Simulation summary

## InSc2YN4 in R-3m, rhombohedral, under uniaxial strain of -1.2% in the [0001] direction
DFT-HSE06 results
calculated min. direct gap: 2.744 eV

## HfTiO4 in Cmmm, orthorhombic
DFT (LDA) results
harmonic average of the effective mass of holes over crystal directions: 1.974 m_e

## NaInO2 (sodium indate) in R-3m, rhombohedral
MACE-MPA-0 (machine-learned potential) results
lowest Γ-point phonon frequency excluding acoustic modes (imaginary reported as negative): 135.5 cm^-1

## Ti3Zr2N5 in C2/m, monoclinic
DFT-r2SCAN results
volume per atom: 10.6 A^3/atom

## RbSrLaTeO6 in F-43m, +1.6% biaxial strain in the (111) plane, other dimensions held
DFT-PBE results
remark: doubtful: the cells may differ in a second way, such as a distortion that only some of them made, so their differences needn't come from the stated change
calculated band gap E_g: 2.80 eV

## hexagonal Ag2O in P-3m1, -1% uniaxial strain along [11-20]
DFT-PBEsol results
volume per atom: 13.8 A^3/atom
expt.: unstrained Ag2O (Pn-3m): volume = 17.98 Å³/atom (diffraction)

## HgZn5Te6 in P3m1, trigonal
LAK results
CBM effective mass: 0.12 m_e

## Rb2AgInCl6 double perovskite in Fm-3m
DFT-PBEsol results
calculated band gap E_g: 0.76 eV

## Al3GaAs4 in Cm, monoclinic, under +1.5% shear between [001] and [010]
revPBE+D3(BJ) results
CBM effective mass: 0.14 m_e

## MoZrN2 in R-3m, rhombohedral
DFT-PBEsol results
remark: doubtful: it includes the strain energy of another functional's geometry
formation enthalpy: -1.12 eV atom⁻¹

## Hf2SrBaO6 in Fm-3m, cubic, biaxially strained by -1.2% in the (001) plane
DFT-PBE results
volume per atom: 14.4 A^3/atom

## BaPSe3 in P21/c, monoclinic
DFT-PBEsol results
volume per atom: 27.8 A^3/atom
expt.: volume = 28.68 Å³/atom (diffraction)